First-principles data

| Compound | Symmetry | System | Theory | Remark | Result | observed |
|---|---|---|---|---|---|---|
| Cu3Au-type TiZn3 | - | - | MACE-MPA-0 (machine-learned potential) | - | volume 15.2 Å³ per atom | volume = 15.20 Å³/atom (diffraction) |
| BeGeCTe | I212121 | - | PBEsol+D3(BJ) | doubtful | density of states within about 0.2 eV of the Fermi level 0.136 states/eV per atom | - |
| α-MoTe2 | - | under uniaxial strain of +3.6% in the [1-100] direction, other dimensions fixed | LDA | - | hole mass (harmonic mean over directions) 1.294 m_e; energy relative to the unstrained cell 12.21 meV/atom; uniaxial stress, positive in tension 4.433 GPa | - |
| ordered Cd0.5Zn0.5Se | R3m | - | Stillinger-Weber (force field) | without LO-TO splitting | highest zone-center phonon frequency 318 cm⁻¹ | - |